Simulation summary

HSE06 hybrid DFT predicts that orthorhombic AlB$_2$PAs$_2$(100) in Imm2, No. 44 (7.0 Å slab) has a theoretical lowest direct band-gap energy E$_{dir}$ of 1.321 eV.
r2SCAN meta-GGA gives monoclinic ordered InP$_{0.5}$As$_{0.5}$(010) in Cm, No. 8 (6.3 Å slab) a theoretical lowest direct band-gap energy E$_{dir}$ of 1.127 eV.
In the lab, BeO (P63mc) shows a band gap of 10.5 eV (300 K, average over anisotropy). DFT-LDA predicts that BeO in P63/m has a theoretical lowest direct band-gap energy E$_{dir}$ of 6.382 eV.
As measured, bulk KBr (NaCl structure, Fm-3m) has a band gap of 7.5 eV (approximate value). GW (G₀W₀@r2SCAN) predicts that rock-salt potassium bromide(001) (19.7 Å slab) (remark: doubtful) has a theoretical lowest direct band-gap energy E$_{dir}$ of 7.387 eV.
r2SCAN meta-GGA predicts that trigonal Ga$_3$AlPAs$_3$(11$\bar{2}$0) in P3m1, No. 156 (7.9 Å slab) has a theoretical lowest direct band-gap energy E$_{dir}$ of 2.027 eV.
In the lab, LaNbO4 (C2/c) shows an optical gap of 4.35 eV (from a fit that allows for excitons, at an unstated temperature, by diffuse reflectance, on a powder). HSE06 hybrid DFT gives monoclinic lanthanum orthoniobate in P2/c, No. 13 a theoretical lowest direct band-gap energy E$_{dir}$ of 5.302 eV.
HSE06 hybrid DFT gives orthorhombic Li$_3$ClI$_2$ in Imm2, No. 44 a theoretical lowest direct band-gap energy E$_{dir}$ of 5.251 eV.
HSE06@PBE predicts that the (010) surface of GeSiO4 in Pc (7.1 Å film) has a theoretical lowest direct band-gap energy E$_{dir}$ of 5.001 eV.
r2SCAN+rVV10 gives a 2D sheet of monoclinic SnPtSSe$_3$ in Cm, No. 8 (1L nanosheet) a theoretical lowest direct band-gap energy E$_{dir}$ of 1.632 eV.
DFT (PBEsol) predicts that tetragonal MgZn$_2$Se$_3$(100) in I$\bar{4}$m2, No. 119 (10.1 Å slab) has a theoretical lowest direct band-gap energy E$_{dir}$ of 1.985 eV.
HSE06 hybrid DFT predicts that the (11-20) surface of KIrSe2 in R-3m (9.7 Å film) has a theoretical lowest direct band-gap energy E$_{dir}$ of 1.132 eV.
HSE12 gives a thin film exposing the (11$\bar{2}$0) face of KScSe$_2$ (approximately 14 Å thick, indexed in the unit cell of the ordered structure) a theoretical lowest direct band-gap energy E$_{dir}$ of 2.763 eV.
r2SCAN meta-GGA gives monoclinic AgGaSTe in Cc, No. 9 a theoretical lowest direct band-gap energy E$_{dir}$ of 1.060 eV.
HSE06 hybrid DFT predicts that rhombohedral HgZnSSe(11$\bar{2}$0) in R3m, No. 160 (6.0 Å slab) has a theoretical lowest direct band-gap energy E$_{dir}$ of 2.302 eV.
r2SCAN+D3(BJ) gives triclinic InSe$_3$ in P1, No. 1 a theoretical lowest direct band-gap energy E$_{dir}$ of 1.027 eV.
HSE12s predicts that monoclinic LaSeO$_3$F(010) in P2$_1$/m, No. 11 (3.7 Å slab) has a theoretical lowest direct band-gap energy E$_{dir}$ of 5.451 eV.